CoRuSc$_{4}$ [I422] (P = 4 GPa) was studied in r2SCAN+SOC, where its volume per atom equals 18.4 Å3/atom. Within PET-MAD-S 1.6 (machine-learned potential), AlO$_{4}$W [Immm] is found to have a volume per atom of 10.1 Å3/atom. Experiment gives AlO4W (C2/m) a volume of 9.78 Å³/atom (diffraction). Ag$_{4}$CoCu$_{4}$ [I4/mmm] was studied in PET-OMat-S (machine-learned potential) (remark: not the ground state), where its volume per atom equals 14.5 Å3/atom. Within SevenNet-0 (machine-learned potential), ErScP₂O₈ [No. 119] is found to have a volume per atom of 11.4 Å3/atom. Within r2SCAN+rVV10, ZrCu2Sb [P63/mmc] is found to have a computed band gap E$_{g}$ of 0.00 eV. Y2MnNi4Sb3 [P-4m2] was studied in PBEsol+DMFT, where its maximum PM-phase persistent d-shell moment equals 3.595 μ_B and its instantaneous d-shell moment (maximum over sites) equals 3.730 μ_B. Ba$_{4}$LiO$_{12}$Ta$_{3}$ [Im-3m] was studied in GGA-PBEsol (remark: without LO-TO splitting), where its top zone-centre optical mode equals 813 1/cm. Within r2SCAN+rVV10, C$_{6}$H$_{18}$Cr$_{2}$N$_{12}$ [R-3] (P = 2 GPa) is found to have a unit cell dimension a of 10.78 Å, a cell length c of 10.40 Å, a density ρ of 1.724 g cm⁻³, an average nearest-neighbour interatomic distance of 1.120 Å, a shortest center-to-vertex distance in the Cr coordination polyhedron of 2.028 Å and a maximum distance from Cr to its first-shell neighbors of 2.073 Å. Ba$_{2}$Fe$_{2}$N$_{3}$Na [C2/c] was studied in MACE-MPA-0 (machine-learned potential), where its bulk elastic modulus equals 51 GPa. AgCuO$_{4}$Sc$_{2}$ [P-6m2] was studied in GGA-PBEsol, where its volume per atom equals 13.1 Å3/atom. Within GGA-PBEsol, La2Fe2O3S2 [I4/mmm] (spins ferromagnetic) is found to have a D(E) averaged from about 0.2 eV below to about 0.2 eV above E$_{F}$ of 0.568 states/eV per atom, a near-E$_{F}$ spin polarization of -18.35 % and a maximum local spin moment of 2.947 μ_B. Experiment gives La2Fe2O3S2 (anti-Sr2MnO2Mn2Sb2 type, tetragonal, I4/mmm) an ordered moment of 3.3 μB (for Fe, 1.8 K, neutron powder diffraction). Within mBJ, CaO$_{3}$Pd [P6$_{3}$/mmc] (P = 8 GPa) is found to have a CBM effective mass of 1.14 m₀. Within revTPSS, Sr2HgGe [Fm-3m] is found to have a volume per atom of 29.5 Å3/atom. Co6Ge5Al [Cmmm] was studied in PBEsol+DMFT, where its maximum PM-phase persistent d-shell moment equals 0.358 μ_B, its instantaneous d-shell moment (maximum over sites) equals 1.375 μ_B and its quasiparticle mass enhancement 1/Z equals 1.617. Within rVV10, C$_{16}$H$_{22}$Br$_{6}$F$_{2}$N$_{2}$Si [P-1] is found to have a formation energy per atom of -0.36 eV per atom. Within HISS+SOC, LuRuZn$_{4}$ [F-43m] is found to have a computed band gap E$_{g}$ of 0.00 eV. Within HSE, N$_{2}$OTaY [Pmc2$_{1}$] is found to have a formation energy per atom of -2.10 eV per atom. Y3Pt [Cmcm] (at 6 GPa) was studied in LDA, where its computed band gap E$_{g}$ equals 0.00 eV. Within DD-RSH-CAM, 2H-WTe2 [P63/mmc] (at 1 GPa) is found to have a computed band gap E$_{g}$ of 1.12 eV. Measurements on WTe2 (1T' monolayer, Pmn21) find a band gap of 0.06 eV (monolayer, film, doped, ARPES). AgCu$_{2}$Ru [P2/m] ((001) in-plane biaxial strain of +1.2%) was studied in GGA-PBEsol, where its volume per atom equals 13.5 Å3/atom. Within SevenNet-l3i5+D3(BJ) (machine-learned potential), cubic O$_{3}$SrTi [Pm-3m] is found to have a volume per atom of 12.0 Å3/atom. In the lab, it shows a volume of 11.91 Å³/atom (diffraction). InB3NP3 [Pm] (at 12 GPa) was studied in LDA, where its volume per atom equals 11.2 Å3/atom. Within GGA-PBEsol, Mn2B [I4/mcm] (+3% uniaxial strain along [100]) is found to have a D(E) averaged from about 0.2 eV below to about 0.2 eV above E$_{F}$ of 0.776 states/eV per atom, a strain energy E$_{s}$ of 9.041 meV per atom and a uniaxial stress σ (positive in tension) of 11.54 GPa. Within PET-MAD-S 1.6 (machine-learned potential), Na$_{2}$S$_{4}$SnZn [I-42m] is found to have a softest optical mode frequency at q = 0 (negative if unstable) of 78.17 1/cm.